Nb4Mo3Pt (space group Pmmm), +4.5% biaxial strain in the (001) plane, other dimensions held | GGA-PBEsol | theoretical E_gap: 0.00 eV
Pd, -0.8% axial strain in the [111] direction | r²SCAN | density of electronic states g(E) within roughly 0.2 eV on either side of the Fermi level: 2.131 states/eV per atom | average Fermi velocity: 2.954 10⁵ m/s | ħω_p (directional average): 7.365 eV | ħω_p,ab: 7.285 eV | free-carrier plasma energy in the c direction: 7.523 eV | ρ × λ (directional average): 4.466 10⁻¹⁶ Ω m²; vs experiment: unstrained Pd (Fm-3m): plasma energy = 5.5 eV, plasma energy = 6.5 eV (crystalline, Drude range up to 0.16 eV, damping 0.16 eV, optical), plasma energy = 5.67 eV (from infrared Drude fit, optical)
NbMo2Rh (space group Ama2) | HSE06 | theoretical E_gap: 0.00 eV
Cs2Au2Te5Se (space group C2) | r²SCAN | electron band mass: 0.77 m₀
wurtzite CdSe (space group P63mc), -1% isotropic strain within the (10-10) plane | GGA-PBEsol | E(ε) − E(0): 1.310 meV/atom | average in-plane stress (σ_xx + σ_yy)/2 (tensile > 0): -0.681 GPa
CrSe (space group P63/mmc) | HSE06 (remark: not the ground state) | density of electronic states g(E) within roughly 0.2 eV on either side of the Fermi level: 0.263 states/eV per atom | spin polarization near the Fermi level: 100 % | largest local spin magnetic moment μ_spin: 3.926 μB; vs experiment: ordered moment = 2.9 μB (powder, for Cr, in the basal plane, neutron diffraction)
MgZn6Se7 (space group R3m) | r²SCAN | softest optical mode frequency at q = 0 (negative if unstable): 26.83 cm-1 | orientation-averaged phonon thermal conductivity at 300 K: 13.30 W/(m K) | basal-plane (⊥ c) lattice thermal conductivity at T = 300 K: 14.11 W/(m K) | isotopically pure lattice thermal conductivity κ_pure at 300 K, averaged over x, y and z: 14.02 W/(m K)
Ti2MoAl2 (space group C2/m) | GGA-PBEsol | intrinsic resistivity at 300 K: 49.1 micro-ohm cm
RbKBr2F2 (space group Cmcm), +3% isotropic strain within the (100) plane | r²SCAN | lattice constant a: 5.481 Å | lattice constant b: 20.10 Å | lattice parameter c: 5.756 Å | density: 3.377 g/cc | average nearest-neighbor distance: 2.544 Å | d_min(F–first shell): 2.478 Å
Ga3AlP2As2 (space group Pmm2) | r²SCAN | static dielectric constant: 11.7
YB2 (space group I4/mmm) | HSE03 | V/N: 15.7 Å3/atom; vs experiment: YB2 (P6/mmm): volume = 11.98 Å³/atom (diffraction)
Zr2CrN (space group R-3m) | WC | magnetization M: 0.79 Bohr magnetons per atom
Mg2CuAlSe4 (space group I-42m), +1.5% isotropic strain within the (100) plane | r²SCAN (remark: without LO-TO splitting) | maximum zone-center phonon frequency (no LO-TO splitting): 348 cm-1
LaMgSi (space group I41md) | PET-OMAD-S (machine-learned potential) | V/N: 24.5 Å3/atom
LiTlMoF6 (space group P312) | r²SCAN | magnetization M: 0.22 Bohr magnetons per atom
Cd2Zn3Se2Te3 (space group R3m) | MGGAC | theoretical lowest direct band-gap energy E_dir: 1.426 eV
CdHg3ZnSe5 (space group Imm2), P = 4 GPa | GGA-PBEsol | V/N: 25.6 Å3/atom
Cd4Hg2STe5 (space group P3m1), -2% biaxial strain in the (0001) plane | GGA-PBEsol (remark: without LO-TO splitting) | maximum zone-center phonon frequency (no LO-TO splitting): 264 cm-1
BaAg2SnS2Se2 (space group C2) | GGA-PBEsol (remark: doubtful: the gap is so narrow that the bands may be crossed or inverted) | theoretical E_gap: 0.08 eV
ordered Sn0.5Ge0.5 (space group Pmna), +1% axial strain in the [010] direction | r²SCAN (remark: without LO-TO splitting) | maximum zone-center phonon frequency (no LO-TO splitting): 263 cm-1
TaNb3C2Se4 (space group Cm) | rVV10 | ΔH_f: -0.76 eV atom⁻¹
MgCd3STe3 (space group R3m) | LDA | V/N: 30.8 Å3/atom
IrPt4 (space group I4/m) | PET-OMat-S (machine-learned potential) | ΔH_f: 0.04 eV atom⁻¹
Pb3SnS4 (space group P4/mmm) | LDA | V/N: 24.4 Å3/atom